cubic perovskite SrHfO₃ | GW (G0W0@LDA) | calculated direct band gap 6.113 eV; vs experiment: SrHfO3 (Pnma): band gap 6.1 eV (film, spectroscopic ellipsometry)
ScIn₂YN₄ (space group C2/m) | revTPSS | conduction-band effective mass 0.19 m₀
CuPt-ordered Ga₂AsSb | PET-MAD-S 1.6 (machine-learned potential) | formation enthalpy -0.31 eV per atom
In₂GeSiO₇ (space group Cm) | r²SCAN+D3(BJ)-ATM (remark: doubtful) | directional harmonic mean hole mass ⟨1/mh*⟩⁻¹ 2.318 m₀
Pt₃GeO₄ (space group Cm) | DFT-LDA (remark: doubtful: the gap is so narrow that the bands may be crossed or inverted) | calculated direct band gap 0.204 eV
L10 NiFe (space group P4/mmm), +1% biaxial strain in the (001) plane | EAM (force field) (remark: without LO-TO splitting) | ω_max(Γ) 298 cm-1
NbTa₂C₃ (space group P-3m1) | MACE-MPA-0 (machine-learned potential) (remark: without LO-TO splitting) | ω_max(Γ) 627 cm-1
Ru₂IrNiSi₈ (space group R3m), at 10 GPa | vdW-DF-cx | density of electronic states g(E) within roughly 0.4 eV on either side of the Fermi level 0.357 states/eV per atom
CdZnTe₂ (space group R3m), at 1 GPa | GGA-PBEsol | calculated direct band gap 0.801 eV
benitoite (BaTiSi₃O₉) | rigid-ion Morse (force field) | cell volume per atom 13.8 Å^3/atom; vs experiment: volume 13.31 Å³/atom (diffraction)
Be3ZnSe4 (space group R3m), on the lattice of Be3ZnS4 | GGA-PBEsol | mean distance to the closest neighbouring atom 2.124 Å | Se-site bond length averaged over the 4 nearest neighbours 2.159 Å
In₃BAs₃Bi (space group Amm2) | HSEsol | calculated band gap Eg 0.00 eV
Mg₂Sb (space group I4/mmm) | PET-OMAD-S (machine-learned potential) | GH 16.92 GPa | aggregate Young's modulus Y (VRH) 45.19 GPa | elastic tensor component C11 77.54 GPa | elastic tensor component C12 21.98 GPa | elastic tensor component C13 33.46 GPa | elastic tensor component C33 79.87 GPa
MgSn3Zn2O6 (space group P3m1) | r²SCAN | formation enthalpy -1.45 eV per atom
HfTiSe₄ (space group C2/m), -2.25% biaxial strain in the (001) plane, other dimensions held | DFT-LDA | density of electronic states g(E) within roughly 0.2 eV on either side of the Fermi level 0.225 states/eV per atom
Sc₃In₂AlN₆ (space group P3m1), +1.5% biaxial strain in the (0001) plane | optB88-vdW | calculated direct band gap 1.403 eV
Nb₃Mo₃PtAl (space group Pmm2), -2.25% biaxial strain in the (100) plane | GGA-PBEsol | cell volume per atom 15.4 Å^3/atom
2H-WSe₂ (space group P6₃/mmc), at 1.5 GPa | GFN1-xTB (tight binding) | cell volume per atom 18.3 Å^3/atom; vs experiment: WSe2 (P63/mmc) at ambient pressure: volume 20.15 Å³/atom (diffraction)
LaScCu₂O₄ (space group C2/m) | GGA-PBE | conduction-band effective mass 0.73 m₀
Ga₃AlAs₃Sb (space group Pmm2) | GFN1-xTB (tight binding) | cell volume per atom 24.6 Å^3/atom
Fe6ZnO8 (space group Fm-3m) | PBE+U | largest on-site spin moment 3.610 μB
rock salt ZrN, -2.4% uniaxial strain along [110] | r²SCAN | density of electronic states g(E) within roughly 0.2 eV on either side of the Fermi level 0.314 states/eV per atom | average electron speed at the Fermi level 10.45 10⁵ m/s | elastic strain energy 7.550 meV per atom | applied uniaxial stress (σ > 0 for tension) -8.405 GPa
rock-salt NaBr (space group Fm-3m) | MACE-MPA-0 (machine-learned potential) | cell volume per atom 27.6 Å^3/atom; vs experiment: volume 26.65 Å³/atom (305 K, diffraction)
MgCdZn₄O₆ (space group P3m1) | revPBE | cell volume per atom 13.4 Å^3/atom